DFT results

calcium vanadium palladium oxide (CaV2PdO8) in P-3, trigonal
functional: r²SCAN
average volume per atom: 13.3 A^3/atom

AlOCl in Pmmn, orthorhombic
functional: PET-OMat-S+D3(BJ) (machine-learned potential)
average volume per atom: 14.9 A^3/atom
expt.: volume = 16.71 Å³/atom (diffraction)

Sn2SiC in P3m1, trigonal, +2% [0001] uniaxial strain
functional: PET-OMat-S (machine-learned potential)
average volume per atom: 22.2 A^3/atom

zinc aluminum selenide (ZnAl2Se4) in I-4, tetragonal
functional: PET-OMat-S+D3(BJ) (machine-learned potential)
average volume per atom: 23.6 A^3/atom
expt.: volume = 23.58 Å³/atom (diffraction)

strontium calcium zinc nitride (SrCaZnN2) in I4mm, tetragonal
functional: HSE06
average volume per atom: 17.7 A^3/atom

intermetallic RhPt5 in P4/mmm, tetragonal
functional: optB88-vdW
average volume per atom: 15.5 A^3/atom

magnesium silver gallium telluride (Mg2AgGaTe4) in I-42m, tetragonal
functional: HISS
average volume per atom: 32.0 A^3/atom

MnTe in Cmc21, +2.4% uniaxial strain along [100]
functional: r²SCAN
average volume per atom: 31.7 A^3/atom
expt.: unstrained MnTe (P63/mmc): volume = 25.70 Å³/atom (300 K, diffraction)

InGa3P3Sb in R3m, rhombohedral, biaxially strained by +0.5% in the (0001) plane
functional: r²SCAN
average volume per atom: 23.9 A^3/atom

strontium bismuth hafnium oxide (SrBi2HfO6) in R3, rhombohedral
functional: r²SCAN+D3(BJ)
average volume per atom: 15.5 A^3/atom

TiTa2Mo3 in P4/mmm
functional: r²SCAN
average volume per atom: 16.4 A^3/atom

K2Sr2AsP in P-4m2, tetragonal
functional: r²SCAN+D3(BJ)
average volume per atom: 34.2 A^3/atom

LaCuSi in I-4m2
functional: r²SCAN
average volume per atom: 21.4 A^3/atom
expt.: LaCuSi (P63/mmc): volume = 21.41 Å³/atom (diffraction)

intermetallic TiAu2 in I4/mmm, tetragonal, +1.6% [100] uniaxial strain
functional: MACE-MPA-0 (machine-learned potential)
average volume per atom: 17.3 A^3/atom
expt.: unstrained TiAu2 (I4/mmm): volume = 16.74 Å³/atom (diffraction)

lithium yttrium telluride (LiYTe2) in P4/mmm, tetragonal
functional: PET-MAD-S 1.6 (machine-learned potential)
average volume per atom: 28.8 A^3/atom

ordered HfTe0.5Se2.5 in Pm, monoclinic
functional: rVV10
average volume per atom: 25.6 A^3/atom